intermetallic VAu2 in No. 63, [100] axis strained uniaxially by -3% by r²SCAN -> mean density of states in a window of roughly ±0.4 eV centred on EF 0.649 states/eV per atom, largest atomic spin magnetic moment 2.122 μ_B
Zr3S2Se2Te2 in No. 156, P3m1 ordering, 26% unlike pairs by rev-vdW-DF2 -> mean density of states in a window of roughly ±0.4 eV centred on EF 0.546 states/eV per atom
Ni7AuIn4 in P-6m2 by LDA -> mean density of states in a window of roughly ±0.4 eV centred on EF 0.750 states/eV per atom
intermetallic Nb2Ir3Ru3 in No. 164 by HSE06 -> formation energy per atom -0.51 eV/atom
In3GaAs3Bi in No. 123 by PBEsol -> formation energy per atom 0.06 eV/atom
intermetallic UNi4Al in No. 216 by rVV10 -> cell volume per atom 13.9 Å³ per atom
potassium sulfide (KS) in No. 194, input structure: wurtzite (B4) by LDA -> calculated band-gap energy 0.00 eV
rubidium chromium telluride (Rb3CrTe4) in No. 217, -1.5% equibiaxial strain in (001) by r²SCAN -> cell volume per atom 41.0 Å³ per atom
ordered In0.5Ga0.5S0.5Se0.5 in No. 31, +2% equibiaxial strain in (001) by GLLB-SC -> electron band mass 0.45 m_0
magnesium chloride (MgCl2), free-standing 2D crystal, biaxial strain ε∥ = -0.5% by GW (G0W0@r2SCAN) (remark: doubtful) -> calculated direct band gap 10.07 eV
VMn2GaO6 in R3, +0.8% biaxial strain in the (0001) plane by r²SCAN -> cell volume per atom 10.2 Å³ per atom
ordered GaP0.5As0.5 in No. 8, +2% equibiaxial strain in (010) by r²SCAN -> elastic strain energy 9.290 meV/atom, average in-plane stress (tensile positive) 3.377 GPa
Li7Mg5Ni4Ag2 in Cm, +1% biaxial strain in the (001) plane by vdW-DF-C09 -> mean density of states in a window of roughly ±0.4 eV centred on EF 0.424 states/eV per atom
zirconium molybdenum carbide (Zr3MoC4) in No. 139 by PET-OMAD-S (machine-learned potential) -> cell volume per atom 11.9 Å³ per atom
iron chromium tin oxide (FeCr2SnO6) in No. 146 by HSE06 -> largest atomic spin magnetic moment 3.721 μ_B
TaNb2SiGe in Pmc21 by PBEsol -> mean density of states in a window of roughly ±0.4 eV centred on EF 0.549 states/eV per atom
silver zirconium selenide (Ag3ZrSe4) in No. 38 by PET-OMat-S (machine-learned potential) -> total energy with respect to the Fmm2-ordered phase 27.74 meV/atom
cerium telluride (Ce3Te4) in No. 220 by MACE-MPA-0 (machine-learned potential) -> formation energy per atom -1.42 eV/atom; vs measured: formation enthalpy = -1140 kJ/mol (calorimetry)
zinc bismuth selenide (ZnBi2Se4) in No. 160 by rev-vdW-DF2 -> harmonic mean of the directional hole effective masses 0.784 m_0
C14N2H6SeS in No. 1, pressure: 1.5 GPa by optB88-vdW -> calculated band-gap energy 1.40 eV
V2Mn2FeAl in Cmcm by PBEsol -> net magnetic moment μ 0.42 μB/atom
intermetallic InY2Pd3 in No. 123 by PET-OMat-S (machine-learned potential) (remark: without LO-TO splitting) -> highest-frequency Γ mode without LO–TO splitting 171 cm-1
MgV2O6 in C2/m by PBEsol -> median energy of optical transitions 5.676 eV
CoFePI, free-standing 2D crystal, biaxial strain ε∥ = +3% by PBEsol (remark: doubtful) -> elastic strain energy 16.92 meV/atom, mean in-plane stress (σxx + σyy)/2 (negative in compression) 2.581 N/m
intermetallic MnCo2Ni9 in No. 123 by PBEsol (remark: without LO-TO splitting) -> highest-frequency Γ mode without LO–TO splitting 293 cm-1
cesium aluminum selenide (CsAlSe2) in No. 15, constrained to the CsGaSe2 lattice by PBEsol -> harmonic mean of the directional hole effective masses 1.375 m_0, Voigt–Reuss–Hill shear modulus 7.51 GPa, Young's modulus (Voigt–Reuss–Hill average) 19.17 GPa, Poisson's ratio (Voigt–Reuss–Hill average) 0.277, longitudinal sound speed in the polycrystalline material 2.479 km/s
zirconium manganese germanide (ZrMn6Ge6) in No. 191, spin-parallel state by HSE06 -> mean density of states in a window of roughly ±0.4 eV centred on EF 0.318 states/eV per atom, largest atomic spin magnetic moment 3.952 μ_B; vs measured: ZrMn6Ge6 (P6/mmm): ordered moment = 2.06 μB (for Mn, 300 K, neutron powder diffraction)
zinc-blende CdSe by RPA@r2SCAN -> formation energy per atom -0.72 eV/atom; vs measured: CdSe (P63mc): formation enthalpy = -136 kJ/mol, or -0.7048 eV/atom
VCu2SeS3 in No. 8 by r²SCAN -> calculated band-gap energy 0.00 eV
intermetallic Ta3CoAu2Zn6 in No. 65 by PBEsol (remark: not the ground state) -> softest optical mode frequency at q = 0 (negative if unstable) 59.78 cm-1
potassium lead tantalum oxide (KPbTa2O6) in No. 225 by PBEsol -> mean density of states in a window of roughly ±0.2 eV centred on EF 0.246 states/eV per atom, Voigt–Reuss–Hill shear modulus 89.68 GPa, Young's modulus (Voigt–Reuss–Hill average) 234.9 GPa, elastic stiffness coefficient c11 417.0 GPa, elastic stiffness coefficient c12 100.1 GPa, elastic stiffness coefficient c44 60.08 GPa
GaBN2 in No. 115, [110] axis strained uniaxially by -1% by HSE06 -> mean transverse normal strain 0.244 %